formula; symmetry; system; functional; result; measured
cubic RuIrP; No. 216; -; DFT (r2SCAN); volume 14.1 Å³ per atom; -
Ac3Cu3Sb4; I-43d; -; DFT (r2SCAN); static dielectric constant 26.1; -
rhombohedral Zr2BrCl; No. 160; temperature: 900, doping: 20; a relaxation time of 10 fs in r2SCAN with spin-orbit coupling; peak power factor with electrons at 900 K for 10 fs 33.2 μW/(cm K²); -
PbO; R-3; -; DFT-PBE; volume 26.3 Å³ per atom; PbO (P4/nmm): volume = 19.68 Å³/atom (77 K, diffraction)
tetragonal Sm4Mn3Sb2O6; No. 139; -; DFT (r2SCAN); volume 17.1 Å³ per atom; -
hexagonal LiIr; No. 187; -; DFT-PBEsol; resistivity at 300 K 9.6 μΩ cm; -
B2 TiOs; No. 221; -; DFT (r2SCAN); volume 14.6 Å³ per atom; volume = 14.47 Å³/atom (diffraction)
ScNiAsH; P3m1; -; DFT-PBE; formation energy -0.77 eV per atom; -
triclinic niobium pentoxide; No. 1; -; r2SCAN, of the electrons alone, at long wavelengths; "refractive index 2.145; birefringence 0.129"; Nb2O5 (B, C2/c): refractive index = 2.64 (at 632.8 nm)
orthorhombic potassium magnesium phosphate; No. 33; -; r2SCAN+rVV10; "lowest optical vibration at Γ -43 cm⁻¹; highest vibration at Γ, with the longitudinal shift 1183 cm⁻¹"; -
monoclinic K3Au4Zn5; No. 8; -; r2SCAN+rVV10; volume 25.5 Å³ per atom; -
monoclinic Rb2Li4Zn2Te7; No. 12; -; r2SCAN+rVV10; formation energy -0.86 eV per atom; -
orthorhombic K2PdPt2Se4; No. 69; -; r2SCAN+rVV10, averaged at 300 K; mean hole mass 0.67 mₑ; -
L12 titanium trialuminide; No. 221; -; DFT (r2SCAN); formation energy -0.41 eV per atom; TiAl3 (I4/mmm): formation enthalpy = -34 kcal/mol, or -0.369 eV/atom
ZnP5S3; P-1; gap: HSE06, wavelength: 589, thickness: 500; r2SCAN+rVV10 with independent particles and HSE06's gap; "spread of the onset of absorption between polarisations 1.24 eV; absorption coefficient at 589 nm 4.43 per μm; limiting solar efficiency of a film 500 nm thick 30.2 %; electronic permittivity by independent particles 8.00"; -
MgO; Fm-3m; -; a calculation of effective masses (r2SCAN on HSE06's structure, without spin-orbit coupling); "hole mass in the lightest direction 2.24 mₑ; hole mass in the heaviest direction 2.24 mₑ; holes' distance to the next band at their edge 0.00 eV; electrons' least distance to the next band, among the states near their edge 5.00 eV; holes' least distance to the next band, among the states near their edge 0.00 eV"; -